DFT results

1. β-NiZn (space group Pm-3m): DFT-PBE atomic volume 12 Å³ per atom; vs expt.: volume = 12.30 Å³/atom (diffraction)
2. NaYC2O6 (space group C2), +1.6% uniaxial strain along [100], other dimensions held: DFT-PBE (remark: doubtful) CBM effective mass 2.16 m₀
3. CuCo (space group P-6m2): DFT-PBE magnetic moment 0.8 μB/atom
4. LaPb3 (space group Pm-3m): rev-vdW-DF2 atomic volume 31 Å³ per atom; vs expt.: volume = 29.52 Å³/atom (diffraction)
5. Cd2SnSe2Te (space group I4/mmm): DFT-PBE D(E) averaged from about 0.2 eV below to about 0.2 eV above E_F 0.173 states/eV per atom
6. InGa (space group Aem2), +2.4% uniaxial strain along [001], other dimensions held: LAK D(E) averaged from about 0.2 eV below to about 0.2 eV above E_F 0.194 states/eV per atom
7. Ti3MoRuCo (space group P4mm), +1% biaxial strain in the (001) plane: MACE-MPA-0 (machine-learned potential) E_strain 3.113 meV/atom, mean in-plane stress σ_∥ (positive = tensile) 3.397 GPa
8. ScAlO3 (space group R-3c): DFT (LDA) atomic volume 9 Å³ per atom; vs expt.: ScAlO3 (Pnma): volume = 9.30 Å³/atom (283 K, diffraction)
9. Al3As2Sb (space group P3m1), +1.5% biaxial strain in the (10-10) plane: DFT (r2SCAN) atomic volume 26 Å³ per atom
10. LuNi2Ge2 (space group I4/mmm): DFT-PBE lowest optical-branch frequency at the BZ center (negative for an imaginary mode) 68.98 1/cm
11. CsPbBr2Cl (space group P4/mmm), +1% biaxial strain in the (110) plane: DFT (LDA) ε_zz (z normal to the (110) plane) -1.051 %
12. In8Te3Se3S2 (space group P3m1): HSE06@PBE (remark: doubtful: the k-points may have missed a band edge, or a crossing of bands) theoretical electronic band gap 0.5 eV
13. ZrTiNb4N6 (space group C2): DFT-PBEsol atomic volume 11 Å³ per atom
14. Mg3Cd5 (space group P3m1), -1.5% uniaxial strain along [1-100]: DFT-PBEsol (remark: doubtful) E_strain 0.327 meV/atom
15. Cu4In3Sn (space group Pmm2): DFT-PBE atomic volume 18 Å³ per atom
16. Cs2LiInCl6 (space group P4/mmm), +3.6% uniaxial strain along [110]: DFT-PBEsol atomic volume 28 Å³ per atom; vs expt.: unstrained Cs2LiInCl6 (R-3m): volume = 28.02 Å³/atom (diffraction)
17. In2GaAl2P5 (space group R3m), +3.6% uniaxial strain along [1-100]: DFT (r2SCAN) lowest optical-branch frequency at the BZ center (negative for an imaginary mode) 44.48 1/cm
18. Nb7Co6 (space group R-3m), +0.5% uniaxial strain along [0001]: MS2 D(E) averaged from about 0.4 eV below to about 0.4 eV above E_F 0.962 states/eV per atom
19. HfAgSn (space group P-62m): DFT-PBEsol atomic volume 20 Å³ per atom
20. HfNb3N4 (space group C2/c): PET-OMat-S (machine-learned potential) incompressibility 304 GPa
21. D023 ZrAl3: EAM (force field) atomic volume 18 Å³ per atom; vs expt.: volume = 17.28 Å³/atom (diffraction)
22. FeTaS4 (space group Cmmm): DFT-PBEsol D(E) averaged from about 0.4 eV below to about 0.4 eV above E_F 0.650 states/eV per atom, maximum spin magnetic moment on a single atom 1.288 μ_B
23. ZrPdS4 (space group P2/m): vdW-DF-C09 atomic volume 19 Å³ per atom
24. Ag6Cu6Sn3Sb (space group Pmm2), -3% biaxial strain in the (001) plane: DFT-PBEsol mean in-plane stress σ_∥ (positive = tensile) -3.141 GPa